Simulation summary

At the HSE level, Cs₂Pb₂Br₃Cl₃ (Cm, #8) shows a theoretical band gap of 3.89 eV. In the lab, CsPbBr1.5Cl1.5 (alloy, Pnma) shows a band gap of 2.6 eV (diffuse reflectance).
At the r²SCAN level, Ru₂IrAg (Pmmm, #47) shows a resistivity at 300 K of 19.6 μΩ cm.
According to r²SCAN, Lu₂YAlO₆ (R3̄, #148) (at the lattice parameters of La₂YAlO₆) has a mean distance to the nearest neighbour of 2.061 Å and a mean distance from the Lu site to its 6 nearest neighbours of 2.292 Å.
According to HSE, Rb₂CaBrClI₂ (Immm, #71) has a theoretical band gap of 4.99 eV.
At the PET-OMat-S (machine-learned potential) level, Hg5SSe4 (I-4) shows a volume of 30.0 Å³ per atom.
At the GGA-PBEsol level, Sb₃AlNAs₃ (Cm, #8) ((001) biaxial strain, ε∥ = +3%, ε⊥ = 0) shows a mean distance to the nearest neighbour of 2.371 Å, a shortest distance from Al to its first shell of neighbours of 1.858 Å and a longest distance from Al to its first shell of neighbours of 1.858 Å.
At the GGA-PBEsol level, TaNiCo (P63/mmc) (on the lattice of TaIrCo) shows a theoretical band gap of 0.00 eV.
At the LDA level, V₃Al (P4/mmm, #123) shows a volume of 13.2 Å³ per atom.
At the r²SCAN level, Ba₂AlNbO₆ (Fm3̄m, #225) shows a volume of 12.7 Å³ per atom.
According to GGA-PBEsol, CaRhGe₃ (I4mm, #107) has a density of states within about 0.2 eV of the Fermi level of 0.347 states/eV per atom, a shear modulus (Hill average) of 32.16 GPa, a Young's modulus (Hill average) of 86.57 GPa, an elastic constant C11 of 134.1 GPa, an elastic constant C12 of 62.63 GPa and an elastic constant C13 of 76.36 GPa.
At the HSE level, ZrMoS2Te2 (P-6m2) shows a theoretical band gap of 0.00 eV.
According to r²SCAN, Ni₆Ga₄AlTl (I4/mmm, #139) has a volume of 12.6 Å³ per atom.